Calculated properties

CoCu (P-3m1) / rSCAN / net spin moment 0.90 μB/atom
Sr2CaIrO6 (P21/c) / DFT (r2SCAN) (remark: not the ground state) / net spin moment 0.30 μB/atom
BrLaNiO6 (P312) / mBEEF (remark: not the ground state) / net spin moment 0.22 μB/atom
As2Mg6Mn (P-62m) / DFT (r2SCAN) / net spin moment 0.46 μB/atom
Se7Sr3V2 (I4/mmm), at 4.5 GPa / BEEF-vdW / net spin moment 0.18 μB/atom
MnO6PdPt (P-31c), spins alternating (0001) planes / revPBE0 / net spin moment 0.00 μB/atom
AlNi2Pd (P4/mmm) / DFT-LDA / net spin moment 0.00 μB/atom
Zr2VFe3 (R-3m), spins up-up-down / DFT (PBEsol) / net spin moment 0.00 μB/atom
CuLi2NiO4 (P2/m) / DFT (PBEsol) / net spin moment 0.26 μB/atom
Bi3CoMn (Cmmm), +1.8% shear strain between [001] and [010] / DFT (PBEsol) / net spin moment 0.78 μB/atom
Au4V (I4/m), spins up-up-down / DFT-LDA / net spin moment 0.12 μB/atom; vs experiment: Au4V (I4/m): saturation moment per atom = 0.2013 μB (pulsed-field magnetization)
HfMn2O8W (Cmmm) / MS-PBEl / net spin moment 0.67 μB/atom
GaMn2Ti (Fm-3m), on the lattice of TiRu2Ga / r²SCAN+SOC (remark: doubtful) / net spin moment 1.18 μB/atom
AsMnNb (P-62m) / v2-sregTM (remark: not the ground state) / net spin moment 0.48 μB/atom
Fe3Rh5 (P4/mmm) / r²SCAN+rVV10 / net spin moment 1.27 μB/atom
GaMnMo4Se8 (F-43m), -2% biaxial strain in the (111) plane / BEEF-vdW / net spin moment 0.29 μB/atom
Mo7Co (R-3m) / DFT-LDA (remark: not the ground state) / net spin moment 0.21 μB/atom
Co3Rh (P-6m2) / DFT (PBEsol) / net spin moment 1.38 μB/atom
CoNi6Ga (P4/mmm) / hybrid DFT (HSE06) / net spin moment 0.73 μB/atom
FeH6LiNa2 (P-3m1), spins parallel / DFT-LDA / net spin moment 0.10 μB/atom
TiFe4In (F-43m), +2.4% biaxial strain in the (111) plane / DFT (r2SCAN) (remark: doubtful) / net spin moment 1.35 μB/atom
RbMoBr6 (R-3m) / DFT (r2SCAN) / net spin moment 0.12 μB/atom
CsSe2Ti (C2/c) / LAK / net spin moment 0.25 μB/atom
CoInMn2 (F-43m), +2.4% biaxial strain in the (001) plane / SOGGA (remark: doubtful) / net spin moment 0.43 μB/atom; vs experiment: unstrained CoInMn2 (F-43m): saturation moment per atom = 0.475 μB (polycrystal, 5 K, SQUID)